[r2SCAN+rVV10] Zr₂PCl₂ (R3̄m): degree of current spin polarization (negative when minority-spin dominated) = 0.0 %, rms group velocity of electrons at the Fermi energy = 2.29 10⁵ m/s, minimum directional plasma frequency = 0.17 eV, ρλ product = 37.7 10⁻¹⁶ Ω m², ρλ figure of merit along the optimum axis = 25.2 10⁻¹⁶ Ω m², maximum directional plasma frequency ωp,max = 2.13 eV
[r2SCAN, for the best-conducting or the mean polarisation] InPtSr (Pnma) (remark: above a zero of ε1 at 6.49 eV that is too damped to count): lowest plasmon energy ħω_p (highest-conductivity or averaged polarization) = 11.51 eV
[PBEsol] HfMg (P4/nmm): ρ(300 K) for 8 nm × 8 nm wire = 30.5 micro-ohm cm
[Boltzmann equation in PET-MAD, on a structure that the potential relaxed and DFT didn't] GaCoO₃ (R3̄), temperature: 300: κC/(κP + κC) at 300 K (phonon BTE, ML potential) = 1 %, four-phonon scattering fraction for heat-carrying phonons at 300 K (BTE, MLIP) = 4 %, κ-weighted median phonon MFP (MLIP, BTE, 300 K) = 62.4 nm
[anisotropic Eliashberg theory in PBEsol] GaZrCu₂ (Fm3̄m): critical temperature within the anisotropic Migdal–Eliashberg formalism = 0.6 K
[r2SCAN] LuPt2Te6 (P-3m1), element: Te: mean Te 3d5/2 core-level shift due to screening = 0.25 eV
[PBEsol] YCaB₃C₂ (Amm2): magnetization M = 0.00 μ_B/atom
[a calculation of effective masses (r2SCAN on HSE06's structure, without spin-orbit coupling)] PbSr₃Se₃S (Pm3̄m): ⟨mh*⟩ = 0.19 m_e, electron density-of-states effective mass = 0.72 m_e, electron effective mass in the lightest direction = 0.20 m_e, heaviest principal electron mass = 0.20 m_e, CB to CB+1 separation ΔE at the CBM k-point = 0.00 eV, hole density-of-states effective mass = 0.18 m_e
[r2SCAN] KBeB3N4 (P1), temperature: 300: LTC in the direction of easiest heat flow at 300 K from the phonon Boltzmann equation at the r2SCAN level = 25.91 W/(m·K), mean κ_lat at 300 K with no phonon–isotope scattering (r2SCAN phonon BTE) = 19.58 W/(m·K), fractional four-phonon contribution to the inverse lifetime of heat-carrying phonons at 300 K from Boltzmann transport theory at the r2SCAN level = 14 %, thermal-conductivity-weighted median phonon mean free path at 300 K from r2SCAN BTE calculations = 17.4 nm
[r2SCAN+rVV10] c-Na₃PSe₄: magnetization M = 0.00 μ_B/atom
[DD-r2SCANH with spin-orbit coupling] Cr₂TlRbO₈ (C2/m): energy by which the lowest direct gap exceeds the band gap with the DD-r2SCANH functional = 0.22 eV
[r2SCAN] WBeN₂ (R3m): hole effective mass in the heaviest direction = 0.93 m_e, hole density-of-states effective mass = 0.47 m_e, separation ΔE between the top valence band and the next lower band at the hole band edge = 3.00 eV, smallest separation ΔE_min to the next band for near-edge hole states = 3.00 eV, limited DOS effective mass of electrons = 3.07 m_e
[r2SCAN] GaCd₂Er (Cmcm) (remark: 4f levels left out): theoretical energy gap = 0.00 eV
[r2SCAN] BeCaB₂O₅ (I4̄): cell volume per atom = 14.0 Å³/atom; vs experiment: BeCaB2O5 (P21/c): volume 9.16 Å³/atom (diffraction)
[r2SCAN] WC-type ZrSe (P6̄m2): cell volume per atom = 20.1 Å³/atom
[r2SCAN with the coupling to phonons] MgTiRh2 (Fm-3m): electronic specific heat coefficient γ calculated with r2SCAN = 1.33 mJ/(mol K²)